Simulation summary

lithium hexafluorobismuthate (LiBiF6) in R-3 / HSE06@PBE / computed band gap: 5.06 eV
BaSrZrTiO6 in Pmmm, -2.4% uniaxial strain along [010] / r²SCAN / computed band gap: 2.66 eV
zirconium molybdenum oxide ZrMoO5 in I4mm, pressure: 4 GPa / DFT-LDA / computed band gap: 0.74 eV
FLi2N in P-6m2 / GGA-PBEsol / computed band gap: 0.00 eV
copper nickel oxide CuNiO4, ultrathin sheet, strained +1% along both in-plane axes / GGA-PBEsol / computed band gap: 0.00 eV
BiSbSeTe2, ultrathin sheet, uniaxial strain ε_yy = +1.6%, y in-plane and ⊥ shortest lattice vector / HSE06@PBE / computed band gap: 1.05 eV
tantalum vanadium molybdenum carbide Ta2VMoC2 in P3m1 / GGA-PBEsol / computed band gap: 0.00 eV
gallium aluminum antimonide GaAlSb2 in P-4m2, constrained to the GaAlBi2 lattice / rSCAN (remark: doubtful: so small a gap may close between the k-points) / computed band gap: 0.05 eV
CoGe7Ni7Si in Cm, +2.25% biaxial strain parallel to (100) / GGA-PBEsol / computed band gap: 0.00 eV
BaTiO3 in Amm2, -1% biaxial strain in the (010) plane / GW (G0W0@PBE) / computed band gap: 3.69 eV [observed: unstrained BaTiO3 (tetragonal, P4mm): band gap 3.2 eV]
Al2NP in P3m1 / HSE / computed band gap: 0.18 eV
platinum cobalt boride Pt2Co21B6 in Fm-3m / GGA-PBE / computed band gap: 0.00 eV
magnesium cadmium zinc oxide MgCdZn4O6 in Cm, uniaxially strained by -1.6% along [010] / GGA-PBE / computed band gap: 0.74 eV
inverse Heusler Mn2CoAl in F-43m, +2.4% biaxial strain in the (001) plane / GGA-PBE (remark: doubtful) / computed band gap: 0.00 eV
calcium cadmium cobalt oxide CaCdCo4O8 in F-43m / HSE / computed band gap: 3.66 eV
AsMn2RbSe in I-4m2 / DFT-LDA (remark: not the ground state) / computed band gap: 0.00 eV
CuGeO4Sn2 in Cm / rev-vdW-DF2 / computed band gap: 0.00 eV
thorium titanate (ThTi2O6) in C2/m, uniaxially strained by +3% along [001] / GGA-PBEsol / computed band gap: 2.99 eV
BaSrScNbO6 in P4/nmm, -3.6% uniaxial strain along [110], other dimensions held / GGA-PBE / computed band gap: 0.67 eV
intermetallic Ir3Pt in Pm-3m / GGA-PBEsol / computed band gap: 0.00 eV
NbV2Si6 in C2/m / DFT-LDA / computed band gap: 0.00 eV
calcium bismuth lead nitride Ca6BiPbN2 in Fm-3m / r2SCAN+SOC / computed band gap: 0.00 eV
barium lead tin oxide BaPbSn2O6 in I-42m, +3% biaxial strain parallel to (001) / rVV10 / computed band gap: 0.82 eV
GeHfO8Si2 in P-1, pressure: 12 GPa / r2SCANh / computed band gap: 4.71 eV
hafnium zirconate (HfZrO4) in Pmmn / GGA-PBE / computed band gap: 4.31 eV
CsGaS2-mC16 in C2/c, +1% uniaxial strain along [010], other dimensions held / HSE06@PBE / computed band gap: 4.01 eV
intermetallic YHfRu2 in P4/mmm / GGA-PBE / computed band gap: 0.00 eV
GeSiO4 in Cmmm, on the lattice of SnSiO4 / r²SCAN / computed band gap: 1.87 eV
La2NiSiO6 in P4/mmm, at 3 GPa / GGA-PBEsol (remark: not the ground state) / computed band gap: 0.00 eV
SSeW in P-6m2, P-6m2 ordered phase, 35% dissimilar pairs / rev-vdW-DF2 / computed band gap: 0.23 eV [observed: SSeW (P3m1): optical gap 1.84 eV (film, 1 layer, photoluminescence band centre)]
Pb4SnS5 in I4/mmm / GGA-PBE / computed band gap: 0.15 eV [observed: Pb0.8Sn0.2S (alloy, Pnma): band gap 1.22 eV (295 K, diffuse reflectance)]
lead tin iodide Pb2SnI6 in P-3m1, -1.5% biaxial strain parallel to (0001) / HSE06@PBE / computed band gap: 2.52 eV